WMoTe4 in P-6m2, no. 187, +1.5% biaxial strain in the (0001) plane | PBE0@PBE | calculated E_gap 1.70 eV
NbW3S7Se in Pm, no. 6, +2% biaxial strain in the (001) plane | PBE+D3(BJ) | calculated E_gap 0.00 eV
orthorhombic samarium barium copper oxide | HSEsol | calculated E_gap 0.00 eV
ZnB4Ge in Pmmm, no. 47, at 9 GPa | DFT (LDA) | calculated E_gap 0.00 eV
wurtzite gallium antimonide, at 4 GPa | hybrid DFT (HSE06) | calculated E_gap 0.91 eV [observed: GaSb (P63mc): band gap = 0.84 eV (nanostructure, monochromated valence EELS onset)]
HFeO2 in Pmn21, +2.4% biaxial strain in the (001) plane, other dimensions held | DFT (PBEsol) | calculated E_gap 0.00 eV
GeBi2Te4, two-dimensional structure, +1% biaxial strain in its plane | DFT (PBEsol) | calculated E_gap 0.31 eV
CsH2SbO4 in P2_1, no. 4, -2.25% biaxial strain in the (001) plane | HSE06@PBE | calculated E_gap 4.52 eV
Ba3SSe2 in P-6m2, no. 187 | HSE06@PBE | calculated E_gap 2.95 eV
NaLiC2 in Imm2, no. 44 | GW (G₀W₀@PBE) | calculated E_gap 5.68 eV
ZrSi2O6 in C222 | PBE0@PBE | calculated E_gap 7.54 eV
BiCl3 in Pm-3m, -2% biaxial strain in the (001) plane | HSEsol | calculated E_gap 1.24 eV
Cd3TeS2 in Cmc2_1, no. 36, +1.2% uniaxial strain along [100] | DFT (PBEsol) | calculated E_gap 0.89 eV
HfTa in Cmmm, no. 65, +4.5% shear strain between [001] and [010] | LDA (VWN) | calculated E_gap 0.00 eV
Ga3PAs2 in Cm, no. 8, Imm2 order | HSE06@PBE | calculated E_gap 1.67 eV
K4PbO4 in P-1, no. 2 | HSE06@PBE | calculated E_gap 3.28 eV